Task: estimate the r2SCAN+SOC result for dimolybdenum nitride (space group Pnnm).
Answer: volume 12.1 Å³ per atom
Experiment gives Mo2N (I41/amd) a volume of 11.76 Å³/atom (diffraction).

Task: estimate the rVV10 result for PdGeS2Se (space group C2/m).
Answer: mean electron effective mass 0.35 electron masses

Q: What does HSE06+D3 give for GaBrI2 (space group P-1)?
A: The longest distance from Br to its first shell of neighbours is 2.288 Å.

Q: What does DFT-r2SCAN give for ordered ZrSSe0.5Te0.5 (space group P3m1) (remark: doubtful: it includes the strain energy of another functional's geometry)?
A: The formation energy is -1.54 eV per atom.

Q: What does DFT-r2SCAN give for Ir8PdPt intermetallic (space group P4/m) (remark: without LO-TO splitting)?
A: The highest zone-center phonon frequency is 207 cm⁻¹.

Task: estimate the MACE-MPA-0 (machine-learned potential) result for Ga7P2N4Sb (space group R3m).
Answer: volume 16.7 Å³ per atom

Task: estimate the BEEF-vdW result for CaAg2S4 (space group I41/a).
Answer: volume 22.2 Å³ per atom

Q: What does TM give for CaMgPO4F (space group C2/c)?
A: The volume is 11.3 Å³ per atom.